DFT results

orthorhombic Pt$_2$Ta$_2$SiGe (space group Pmn2$_1$, #31)
functional: PBEsol
cell volume per atom: 15.3 A^3/atom

orthorhombic Bi$_2$Pb$_2$RbCs (space group Imm2, #44), (010)-oriented surface, 14.0 Å thick layer
functional: PBEsol
surface formation energy: 0.22 J m-2

V12Ga2NiPd (space group Fm-3)
functional: MACE-MPA-0 (machine-learned potential)
speed of sound (shear waves, polycrystal): 2.688 km s⁻¹
elastic-constant Debye temperature T$_D$: 377.6 K

orthorhombic Mo$_3$TaTi (space group Fmm2, #42), (010)-oriented surface, 4.5 Å thick layer
functional: EAM (force field)
surface formation energy: 1.99 J m-2

triclinic Cu$_{19}$Ag (space group P$\bar{1}$, #2)
functional: r2SCAN
DOS near E$_F$ (about ±0.4 eV): 0.282 states/eV per atom

orthorhombic WNb$_2$Si$_6$ (space group C222, #21)
functional: MS1
ΔH$_f$: -0.32 eV per atom

tetragonal PdRh$_8$ (space group I4/mmm, #139), (110)-oriented surface, 11.4 Å thick layer
functional: MVS
work function Φ: 5.00 eV

A15 V$_3$Si, Mg$_\text{Si}$ center, 1 in every 8 substituted
functional: optPBE-vdW
DOS near E$_F$ (about ±0.4 eV): 1.289 states/eV per atom

HfPdGe (space group P63mc)
functional: r2SCAN
lattice constant a: 4.269 Å
cell parameter along the c axis: 6.629 Å

orthorhombic Zn$_2$MgO$_3$ (space group Amm2, #38), Cu$_\text{Zn}$ center (site 3 of 4), 1 in every 8 substituted
functional: r²SCAN+rVV10
calculated widest band gap in the vicinity of the Fermi level: 1.100 eV
calculated HOMO-LUMO gap: 1.100 eV
experimental value: Zn2MgO3 (alloy, P63mc): band gap 3.99 eV (film, optical transmission)

tetragonal Ni$_4$MnSi$_6$ (space group I$\bar{4}$2m, #121)
functional: PBEsol
ΔH$_f$: -0.29 eV per atom

monoclinic ZnCdSiO$_4$ (space group Cm, #8)
functional: r2SCAN
lattice constant a: 10.41 Å
b: 5.654 Å
cell parameter along the c axis: 6.200 Å

tetragonal Hg$_2$Cd$_2$MgSe$_5$ (space group I$\bar{4}$m2, #119), (100)-oriented surface, 4.3 Å thick layer
functional: r2SCAN
ionization potential: 5.72 eV

MnNi4Ge (space group C2/m)
functional: r2SCAN
min. internuclear distance: 2.493 Å

rhombohedral Sn$_3$Cu$_2$Au (space group R$\bar{3}$, #148), (11$\bar{2}$0)-oriented surface, 10.9 Å thick layer
functional: optB88-vdW
work function Φ: 4.32 eV

Sn8Ge4PbSi3 (space group Pm)
functional: PBEsol
cell volume per atom: 29.0 A^3/atom

monoclinic Sn$_4$Ni$_2$Pd (space group C2/m, #12)
functional: HSE06
calculated band gap E$_g$: 0.00 eV

rutile SnO$_2$, As$_\text{O}$ center, 1 in every 16 substituted
functional: PBEsol+D3
remark: doubtful: the k-mesh, or the interpolation on it, may be too coarse
total spin moment m$_s$ of the cell: 0.926 μB

KNa3OBr2 (space group Immm)
functional: MACE-MPA-0 (machine-learned potential)
remark: doubtful: the cell and its end members may not have kept one structure
mixing energy relative to K$_4$OBr$_2$ and Na$_4$OBr$_2$ in the I4/mmm structure: 45.12 meV per atom

tetragonal Ni$_5$CoMn$_2$ (space group P4/mmm, #123), V$_\text{Mn}$ (q = 0) center (next to 4 Co and 8 Ni), 32-site supercell, all Δμ = 0 relative to the elemental phases
functional: PBEsol
formation energy: 2.25 eV

rhombohedral SnIn$_5$Ag$_3$Au$_3$Pd$_3$ (space group R3, #146)
functional: HISS
cell volume per atom: 20.0 A^3/atom

trigonal Pt$_2$HfS$_3$Se$_3$ (space group P3m1, #156), S$_\text{Pt}$ (q = 0) center (next to 6 S), calculated in a cell of 36 atoms
functional: r²SCAN+D3(BJ)
mean radial displacement of the defect's first coordination shell (positive outward): 0.083 Å
max. displacement of host atoms: 0.090 Å

K2H2SSe (space group P-1)
functional: PBE0
median energy of optical transitions: 9.666 eV

monoclinic Ga$_6$NP$_3$As$_2$ (space group Pm, #6), Hg$_\text{Ga}$ center (site 5 of 6), 1 in every 12 substituted
functional: r2SCAN
calculated widest band gap in the vicinity of the Fermi level: 0.322 eV
calculated HOMO-LUMO gap: 0.000 eV

rhombohedral Zn$_4$HgSeTe$_4$ (space group R3m, #160)
functional: TM
remark: doubtful: the gap is so narrow that the bands may be inverted
average electron effective mass: 0.05 m_e

rhombohedral In$_3$Se$_4$ (space group R$\bar{3}$m, #166), S$_\text{Se}$ center (3-fold site), 1 in every 16 substituted
functional: SG4
remark: doubtful: it includes the strain energy of another functional's geometry
substitutional energy: -0.03 eV

orthorhombic AuPdPtMg (space group Pmmm, #47), Cd$_\text{Mg}$ center, 1 in every 8 substituted
functional: r2SCAN
lattice constant a: 3.900 Å
b: 4.023 Å
cell parameter along the c axis: 4.051 Å
mean dopant-site bond length (CN = 12): 2.848 Å
volume change per atom: 0.678 %

rhombohedral GaNiF$_6$ (space group R$\bar{3}$, #148), (10$\bar{1}$0)-oriented surface, 5.6 Å thick layer
functional: r2SCAN
surface formation energy: 0.66 J m-2

FePd3Pt (space group Cm)
functional: MACE-MPA-0 (machine-learned potential)
Hill shear modulus: 65.15 GPa
E$_{VRH}$: 174.7 GPa
max. Γ phonon freq. (computed cell): 194.0 cm⁻¹
mixing energy relative to FePt$_4$ and FePd$_4$ in the I4/m structure: -7.939 meV per atom
VRH Poisson's ratio: 0.341
speed of sound (longitudinal, polycrystalline): 4.611 km s⁻¹

NiAu2Zn2 (space group C2/m), (001) surface, 10.6 Å film
functional: PBEsol
work function Φ: 4.49 eV

monoclinic Sc$_2$Y$_2$La$_2$O$_9$ (space group Cm, #8), V$_\text{O}$ (q = 0) center (site 6 of 9), calculated in a cell of 30 atoms
functional: r2SCAN
calculated widest band gap in the vicinity of the Fermi level: 2.787 eV
calculated HOMO-LUMO gap: 1.180 eV

orthorhombic CdSiSbAs (space group I2$_1$2$_1$2$_1$, #24)
functional: mBEEF
ΔH$_f$: -0.06 eV per atom